Computed values

1. N-Nb2O5 (C2/m): hybrid DFT (HSE06) average volume per atom 14.0 Å³ per atom; vs measured: Nb2O5 (C2/c): volume 11.91 Å³/atom (diffraction)
2. Al4NP2Sb (P1): DFT (PBEsol) average volume per atom 20.0 Å³ per atom
3. tetragonal Ag5Cd4 (#139): PET-OMAD-S (machine-learned potential) VRH shear modulus G 23.45 GPa, aggregate Young's modulus Y (VRH) 65.27 GPa, ν_VRH 0.391, vL (polycrystal) 3.599 km s⁻¹, aggregate shear-wave velocity VS 1.520 km s⁻¹, θD^el 195.3 K
4. Mg3LiCu2 (P4/mmm), on the lattice of Mg3LiAg2: DFT (PBEsol) density of states within about 0.2 eV of the Fermi energy 0.361 states/eV per atom
5. vacancy-ordered double perovskite caesium hexachloroplatinate, -0.8% axial strain in the [110] direction: WC calculated electronic band gap 1.80 eV; vs measured: unstrained Cs2PtCl6 (Fm-3m): optical gap 2.16 eV (powder)
6. KUCuSe3 (Cmcm): hybrid DFT (HSE06) (remark: doubtful) calculated electronic band gap 2.09 eV
7. rhombohedral MoAsF6 (#148): WC largest local spin magnetic moment μ_spin 1.679 μB
8. triclinic C4H8N10O8 (#2), +1.5% equibiaxial strain in (001): DFT (r2SCAN) calculated minimum direct band gap 2.932 eV
9. orthorhombic In3AlN2P2 (#25): SCAN (remark: doubtful: it includes the strain energy of another functional's geometry) heat of formation -0.24 eV per atom
10. MgSiB4 (P6/mmm), on the lattice of MgAlB4: HSE12 density of states within about 0.2 eV of the Fermi energy 0.111 states/eV per atom
11. trigonal Cd2Mg4Se3Te3 (#156): DFT (PBEsol) crystallographic density Dx 4.327 g cm⁻³, mean nearest-neighbor separation 2.663 Å, lattice parameter a 4.402 Å, unit cell dimension c 21.54 Å, mean distance d_avg of the 4 nearest atoms from the Mg site 2.687 Å
12. orthorhombic LaAgInGa2 (#44): PET-OMat-S (machine-learned potential) heat of formation -0.45 eV per atom
13. 3R-tantalum(IV) sulfide (#160): rev-vdW-DF2 density of states within about 0.2 eV of the Fermi energy 0.780 states/eV per atom, average vF 2.606 10⁵ m/s
14. Y2Ni2Zn (Immm): vdW-DF2 density of states within about 0.2 eV of the Fermi energy 0.708 states/eV per atom
15. trigonal Cd2Hg4S3Se3 (#156), +2.4% equibiaxial strain in (0001): PET-OMat-S (machine-learned potential) average volume per atom 29.4 Å³ per atom
16. Ni9AlSn2 (I4/mmm), I4/mmm order with 56% unlike pairs: DFT (r2SCAN) (remark: doubtful: the cells may be in different spin or electronic states, so their differences needn't come from the stated change) energy difference ΔE with respect to the P4/mmm ordered configuration -0.005 meV/atom
17. CO2 (Cmce): r²SCAN+rVV10 (remark: doubtful) average volume per atom 13.5 Å³ per atom; vs measured: CO2 (Pa-3): volume 14.82 Å³/atom (150 K, diffraction)
18. orthorhombic Ca2MgSe3 (#71): PET-OMat-S (machine-learned potential) lowest ω_opt(Γ) (< 0 if imaginary) 53.53 1/cm
19. rhombohedral MgZn4SSe4 (#160): vdW-DF-C09 calculated electronic band gap 1.59 eV
20. YIr2GeP (I4mm): hybrid DFT (HSE06) average volume per atom 16.3 Å³ per atom
21. monoclinic AgH4C2N3S2 (#14): SevenNet-0+D3(BJ) (machine-learned potential) average volume per atom 12.5 Å³ per atom; vs measured: volume 12.92 Å³/atom (100 K, diffraction)
22. tetragonal MnFe4Pt15 (#123): DFT (r2SCAN) total magnetic moment per atom 1.19 Bohr magnetons per atom
23. orthorhombic Al2SiO5 (#63): hybrid DFT (HSE06) calculated electronic band gap 7.71 eV; vs measured: Al2SiO5 (Pnma): band gap 9.1 eV (single crystal, XPS valence edge plus core-level electron energy loss onset)
24. triclinic C10H8Br2F2Sb2Pt (#2), +2% equibiaxial strain in (100): sX-LDA calculated electronic band gap 0.68 eV
25. rhombohedral RbLi2InF6 (#148): SevenNet-0 (machine-learned potential) heat of formation -2.75 eV per atom
26. monoclinic Zr2Au4Ga3 (#12): r²SCAN+SOC (remark: doubtful: it includes the strain energy of another functional's geometry) heat of formation -0.46 eV per atom
27. Al2SbBi (P-4m2): rSCAN calculated electronic band gap 1.00 eV
28. tetragonal distrontium silicate (Sr2SiO4) (#139): DFT (r2SCAN) heat of formation -3.10 eV per atom; vs measured: Sr2SiO4 (phase not stated): formation enthalpy -2304.5 kJ/mol (298 K)
29. orthorhombic Nb2Pt2GeSi (#26), fixed Nb2Ni2GeSi cell: OFR2 density of states within about 0.4 eV of the Fermi energy 0.508 states/eV per atom
30. orthorhombic Hg5ZnSe5Te (#25): GAM average volume per atom 32.5 Å³ per atom
31. gamma-Au9In4, +3% equibiaxial strain in (001): hybrid DFT (HSE06) density of states within about 0.4 eV of the Fermi energy 0.204 states/eV per atom
32. orthorhombic MgYAu2 (#38): PET-OMAD-S (machine-learned potential) average volume per atom 21.1 Å³ per atom